Computed values

- ordered Mg0.75Zn0.25O [P4/mmm, No. 123], -1.6% biaxial strain in the (001) plane: hybrid DFT (HSE06) calculated electronic band gap 4.47 eV
- Ba2CuO2Cl [R-3m, No. 166], +1% uniaxial strain along [0001]: hybrid DFT (HSE06) calculated electronic band gap 3.97 eV
- TaW [P4/nmm, No. 129], 2 + 2 superlattice: DFT (r2SCAN) calculated electronic band gap 0.00 eV
- CaCdC2O6 [R-3, No. 148]: GW (G0W0 from PBE) calculated electronic band gap 6.05 eV
- hexagonal lithium phosphide [P6_3/mmc, No. 194]: HSEsol calculated electronic band gap 1.25 eV
- AlBN2 [R3m, No. 160], -1.6% biaxial strain in the (0001) plane: HSE06@PBE calculated electronic band gap 4.33 eV
- ordered BeSe0.5S0.5 [P-4m2, No. 115]: PBE0@PBE calculated electronic band gap 4.01 eV
- fcc lanthanum, -2% biaxial strain in the (001) plane: DFT (r2SCAN) calculated electronic band gap 0.00 eV; vs experimental value: unstrained La (Fm-3m): band gap 0 eV (a metal, no gap)
- Sc3Rh2Au [P-3m1, No. 164]: DFT (LDA) calculated electronic band gap 0.00 eV
- AlB2-type YB2 [P6/mmm], +2% uniaxial strain along [11-20]: DFT (LDA) calculated electronic band gap 0.00 eV; vs experimental value: unstrained YB2 (P6/mmm): band gap 0 eV (metallic, no gap)
- YSc3Ni4Bi4 [P-43m, No. 215]: DFT (LDA) calculated electronic band gap 0.19 eV
- SrAgTeF [P4/nmm, No. 129]: DFT (PBEsol) calculated electronic band gap 1.33 eV
- zinc-blende gallium antimonide: hybrid DFT (HSE06) calculated electronic band gap 0.73 eV; vs experimental value: band gap 0.68 eV (zinc-blende, direct)
- α-germanium telluride [R3m, No. 160], +1.6% biaxial strain in the (0001) plane: HSE06@PBE calculated electronic band gap 0.88 eV; vs experimental value: unstrained GeTe (R3m): optical gap 0.8 eV (crystalline, approximate absorption edge, probably Burstein-shifted above the true gap)
- w-boron arsenide: HSE06@PBE calculated electronic band gap 1.77 eV; vs experimental value: BAs (cubic (zinc blende), F-43m): band gap 1.82 eV (single crystal, 300 K, UV-visible absorption)
- rock-salt magnesium sulfide, +3% uniaxial strain along [001]: DFT (r2SCAN) calculated electronic band gap 3.26 eV